First-principles data

DFT-r2SCAN run on monoclinic PdAgAu₄ [C2/m] (remark: elastically unstable) finished: second-order elastic constant C46 = 31.4 GPa
DFT-r2SCAN run on hexagonal ZrIrSi [P6̄2m] finished: L* (CIELAB colour) = 77, a* value = -2, CIELAB b* (+ yellow, − blue) = 4, chroma C* = 4
r2SCAN+U shifted to the HSE06 gap run on La3MnO6 [Cmc21] finished: refractive index at 589 nm for light polarized along a = 2.12, nb(589 nm) = 2.10, n (E ∥ c, λ = 589 nm) = 2.14
DFT-r2SCAN run on Ti4In3 [P6/mmm] finished: average partial charge on titanium by Bader partitioning = 0.68 e, average partial charge on indium by Bader partitioning = -0.91 e
DFT-r2SCAN run on tetragonal Ta₂Fe [I4/mmm] finished: free-carrier plasma energy without interband screening = 4.64 eV, minimum Drude plasma frequency over polarization directions = 3.90 eV, lowest plasmon energy ħω_pl = 21.38 eV, LSPR quality factor −ε′/ε″ (λ = 633 nm) = 0.01, solar-weighted absorptance of an optically thick sample = 39 %, light transmittance τv of a 10 nm layer = 16 %
r2SCAN+rVV10 run on ZnIn2S4 [P2/m] finished: volume per atom = 23 Å^3/atom [measured: ZnIn2S4 (R3m): volume 22.90 Å³/atom (diffraction)]
DFT-r2SCAN run on hexagonal MgRhSn [P6̄2m] finished: volume per atom = 18 Å^3/atom
DFT-r2SCAN run on CaGeSeO6 [P-31c] finished: conduction-band effective mass parallel to the ab plane = 0.57 m_0, me* along c = 0.90 m_0
r2SCAN+rVV10 run on CaCuScTe3 [P21/m] finished: magnitude of the Cu quadrupole coupling constant = 2.40 MHz, max. NQR freq. (Cu) = 1.25 MHz, EFG tensor eigenvalue Vzz for Sc = -0.63 ×10²¹ V/m², scandium electric field gradient (EFG) asymmetry parameter = 0.49, magnitude of the Sc quadrupole coupling constant = 3.36 MHz, max. NQR freq. (Sc) = 0.702 MHz
DFT-r2SCAN run on Ba2Ag3Zn2 [C2/m] finished: EFG tensor eigenvalue Vzz for Ba = -4.53 ×10²¹ V/m², barium electric field gradient (EFG) asymmetry parameter = 0.83, magnitude of the Ba quadrupole coupling constant = 25.8 MHz, max. NQR freq. (Ba) = 14.3 MHz, EFG tensor eigenvalue Vzz for Zn = 4.33 ×10²¹ V/m², zinc electric field gradient (EFG) asymmetry parameter = 0.35
DFT-r2SCAN run on monoclinic CaTi₂TeO₈ [C2/m] finished: shear modulus μ = 64.2 GPa, Young's modulus E = 157 GPa, transverse contraction ratio = 0.23, density = 4.47 g/cm3, B = 62.4 GPa, universal anisotropic index = 4.3
DFT-r2SCAN run on ZrTi2In [P4/mmm] finished: volume-specific absorption cross-section σ_abs/V of a small sphere in H₂O (400–700 nm) = 14 μm²/μm³, volume-specific absorption cross-section σ_abs/V of a small sphere in H₂O (700–1350 nm) = 5.1 μm²/μm³
DFT-r2SCAN run on CaMgSe2 [R3m] finished: energy above the ground-state hull = 109 meV per atom, cohesion energy = 4.00 eV atom⁻¹, density = 3.95 g/cm3
DFT-r2SCAN run on monoclinic Th₂TaNbN₆ [P2₁/c] finished: r2SCAN gap without SOC = 0.79 eV
DFT-r2SCAN run on tetragonal Ta₂MnRu₃ [P4/mmm] finished: partial DOS of Ta 5d states at EF per eV and Ta atom = 0.27, partial DOS of Mn 3d states at EF per eV and Mn atom = 0.15, partial DOS of Ru 4d states at EF per eV and Ru atom = 0.30
DFT-HSE06 run on monoclinic Ca₂HfZrSb₄ [P2/m] finished: calculated band gap with SOC = 0.00 eV